DFT results

Calculations on Pt1 Sn3 Ta2 (space group No. 123) with DFT (r2SCAN) yield a density of 11.59 g/cm3, an energy above the lowest-energy combination of other phases of 763 meV/atom and an atomisation energy per atom of 4.76 eV per atom.
With DFT (r2SCAN), we obtain for CrB-type YCo (space group No. 63) a density of 5.87 g/cm3, an energy above the lowest-energy combination of other phases of 17 meV/atom, an atomisation energy per atom of 4.52 eV per atom and an electronic DOS g(EF) of 0.26 per eV per atom.
Calculations on Hf3 N5 Sc1 (space group No. 55) with DFT (r2SCAN) yield a total magnetic moment per atom of 0.00 μ_B/atom.
With DFT (r2SCAN), we obtain for Mg2ScV3N6 (space group C2/m) a density of 4.84 g/cm3, an energy above the lowest-energy combination of other phases of 41 meV/atom, an atomisation energy per atom of 5.54 eV per atom and an electronic DOS g(EF) of 0.22 per eV per atom.
With DFT (r2SCAN), we obtain for Hf10 K1 Ta20 Te10 (space group No. 87) a shear modulus μ of 23 GPa and an elastic modulus (E) of 55 GPa.
Calculations on Ba3 Bi4 Rh1 Sc1 (space group No. 8) with DFT (r2SCAN) yield a formation energy from the elements of -0.94 eV per atom.
Calculations on Al1 Fe1 Ga1 N4 Sc1 (space group No. 4) with DFT (r2SCAN) yield a total magnetic moment per atom of 0.00 μ_B/atom.
With DFT (r2SCAN), we obtain for Se4 Zr5 (space group No. 87) a formation energy from the elements of -1.28 eV per atom.
With r2SCAN+rVV10, we obtain for N1 O4 Ru1 W1 (space group No. 2) a density of 7.40 g/cm3, an energy above the lowest-energy combination of other phases of 120 meV/atom and an atomisation energy per atom of 5.95 eV per atom.
With DFT-PBEsol, we obtain for CoTi2Se4 (space group C2/m) a cell volume per atom of 17.3 Å3/atom.
With HSE06+D3, we obtain for Mo1 O7 V2 (space group No. 2) a total magnetic moment per atom of 0.00 μ_B/atom.
With r2SCAN+U, we obtain for Cu2 O5 Y2 (space group No. 62) a total magnetic moment per atom of 0.00 μ_B/atom.
With r2SCAN+rVV10, we obtain for Mg5 P2 Te2 (space group No. 164) a formation energy from the elements of -0.77 eV per atom.
With PBEsol+DMFT at 600 K with a fixed double counting, we obtain for Ni2Pd3Ag (space group P4/mmm) (double counting: fixed, kelvin: 600) a magnetic-ion contribution to the states at the poorer edge of the DMFT gap (0 if there is no gap or a wide band sets it) of 0.00 %.
With DFT (r2SCAN), we obtain for Ba1 Cr1 H7 Ru1 (space group No. 131) a formation energy from the elements of -0.19 eV per atom.
With r2SCAN+U, we obtain for Fe4 Mo5 Na9 O28 P1 (space group No. 160) a density of 3.76 g/cm3 and an energy above the lowest-energy combination of other phases of 33 meV/atom.
Calculations on Al1 Au3 Ga5 (space group No. 156) with DFT (r2SCAN) yield a total magnetic moment per atom of 0.00 μ_B/atom.
Calculations on Co1 Ga4 Pd7 (space group No. 11) with DFT (r2SCAN) yield a maximum atomic magnetic moment μ_max of 1.74 μB, a magnetization of 0.00 T, an absolute value of the spin polarization at EF of 0.00 % and an E(lowest non-FM order) − E(FM) of -53 meV per magnetic atom.
With DFT (r2SCAN), we obtain for Co1 Fe1 Sc2 (space group No. 139) a bulk elastic modulus of 79 GPa.
Calculations on Bi1 Nb1 O4 (space group No. 9) with hybrid DFT (HSE06) yield a calculated minimum direct band gap of 4.58 eV and a calculated SOC-corrected band gap of 4.12 eV. In experiments on Bi1 Nb1 O4 (phase not stated), the band gap is 3.5 eV. In experiments on Bi1 Nb1 O4 (P-1), the optical gap is 3.36 eV (at an unstated temperature, by diffuse reflectance, on a polycrystal).
Calculations on Ir2MnGa (space group P4/mmm) with DFT-PBEsol yield a shear modulus μ of 111 GPa and an elastic modulus (E) of 290 GPa.
With DFT (r2SCAN), we obtain for As2 Cr1 K2 Mo1 (space group No. 174) a cell volume per atom of 28.0 Å3/atom.
Calculations on Sb4Te3 (space group P-3m1) with r2SCAN+rVV10 yield a formation energy from the elements of -0.09 eV per atom.
With DFT (r2SCAN), we obtain for Mg2InRuO6 (space group R3) a cell volume per atom of 11.0 Å3/atom.
Calculations on As1 F1 Mg1 Sr1 (space group No. 129) with hybrid DFT (HSE06) yield a total magnetic moment per atom of 0.00 μ_B/atom.
Calculations on Fe4 Ir6 Sn8 Ta7 Ti1 (space group No. 160) with DFT (r2SCAN) yield a density of 12.79 g/cm3, an energy above the lowest-energy combination of other phases of 48 meV/atom, an atomisation energy per atom of 6.11 eV per atom and an electronic DOS g(EF) of 0.22 per eV per atom.
Calculations on Ba1 Fe1 Sn1 (space group No. 2) with DFT (r2SCAN) (remark: the magnetic order is undecided) yield a maximum atomic magnetic moment μ_max of 2.97 μB, a magnetization of 0.34 T and an absolute value of the spin polarization at EF of 29 %.
Calculations on Au1 Hf1 Na1 O3 (space group No. 12) (NM calculation) with DFT (r2SCAN) yield a calculated band gap Eg of 2.63 eV.
With DFT (r2SCAN), we obtain for Ba1 Pt5 Sr3 (space group No. 26) a density of 9.80 g/cm3, an energy above the lowest-energy combination of other phases of 103 meV/atom, an atomisation energy per atom of 4.80 eV per atom and an electronic DOS g(EF) of 0.35 per eV per atom.
With r2SCAN+U, we obtain for Cu3 Na3 O4 (space group No. 12) a maximum atomic magnetic moment μ_max of 0.62 μB, a magnetization of 0.00 T and an E(lowest non-FM order) − E(FM) of -6.6 meV per magnetic atom.
Calculations on LiHgIn3Bi4 (space group P-43m) with r2SCAN+rVV10 yield a bulk elastic modulus of 37 GPa.
With DFT (r2SCAN), we obtain for the Au1 Dy1 Pt1(102) surface (space group No. 62) a surface energy γ of 1.30 J/m2.